Calculated properties

formula & space group & functional & result & experimental value \\
\hline
LaYRh$_2$ & Amm2, No. 38 & r2SCAN meta-GGA & incompressibility 91 GPa & - \\
BaMg2Bi2 & R-3m & HSE06+D3 & ΔE$_f$ -0.66 eV atom⁻¹ & - \\
metamunirite (sodium trioxovanadate(V)) & - & HSE06 hybrid DFT & calculated band gap E$_g$ 4.69 eV & NaVO3 (C2/c): band gap = 3.1 eV (powder, 295 K, diffuse reflectance) \\
Sc$_{17}$Ti$_4$Ta$_4$C$_{21}$ & P-1, No. 2 & r2SCAN meta-GGA & ΔE$_f$ -0.74 eV atom⁻¹ & - \\